Li3AgH4Se4 (P2) / HSE / calculated band gap: 3.27 eV
HfZrSn2S8 (P2_1/m), 2/2 SL / r2SCAN+D3(BJ) / calculated band gap: 0.37 eV
rhombohedral CsGeI3 / HSE06@PBE (remark: doubtful: the k-mesh, or the interpolation on it, may be too coarse) / calculated band gap: 1.04 eV [measured: band gap = 1.63 eV]
HfIrSi (Pnma) / HSE / calculated band gap: 0.00 eV [measured: band gap = 0 eV (C37 (Co2Si type), a metal, no gap)]
Cu2SnSTe2 (Imm2) / HSE / calculated band gap: 0.00 eV
Ni2Pd2Si (Cmm2), 2 + 2 superlattice / GGA-PBEsol / calculated band gap: 0.00 eV
LaYFe2C4 (P1), 2 + 2 superlattice / HSE / calculated band gap: 0.00 eV
CsAgCdSe2 (I-4m2) / DD-PBE0 / calculated band gap: 1.73 eV
TaFe2Ni2Zn (Imm2), 1/1 SL / HISS / calculated band gap: 0.00 eV
GeIBr (P-3m1), 2/2 SL / rev-vdW-DF2 / calculated band gap: 2.11 eV
TaPdPtNi (P4/nmm), 1/1 SL / r²SCAN / calculated band gap: 0.00 eV
TlAlPSb (Pmm2) / GGA-PBEsol / calculated band gap: 0.00 eV
MgLa2CN (Cmmm), 1/1 SL / HSE / calculated band gap: 0.00 eV
A15 Mo3Sn (Pm-3n) / HSEsol / calculated band gap: 0.00 eV
PdAl2 (Fm-3m) / DFT-LDA / calculated band gap: 0.00 eV
SrLaCuSTe2 (Cmcm) / GGA-PBEsol / calculated band gap: 0.56 eV
cubic KCdF3 (Pm-3m) / HSE06@PBE / calculated band gap: 4.98 eV
In3Ga3P4As2 (C222), 1 + 1 superlattice / GW (G₀W₀@r2SCAN) / calculated band gap: 1.43 eV
SiGeO4 (P222_1), 4/4 SL / r2SCANh / calculated band gap: 5.74 eV
Mg2PtCu3 (R-3m) / GGA-PBEsol / calculated band gap: 0.00 eV
SnSeS (I2_12_12_1), 1/1 SL / evGW@r2SCAN (remark: doubtful: the k-mesh, or the interpolation on it, may be too coarse) / calculated band gap: 3.41 eV [measured: SnSeS (alloy, P-3m1): band gap = 1.59 eV (nanostructure, diffuse reflectance)]
KTaO3 (Pm-3m) / HSE / calculated band gap: 3.59 eV [measured: band gap = 3.5 eV (perovskite, approximate)]
EuHCl (P4/nmm) / HSE / calculated band gap: 1.79 eV
SrNiPtGe (P2/m), 1/1 SL / rev-vdW-DF2 / calculated band gap: 0.00 eV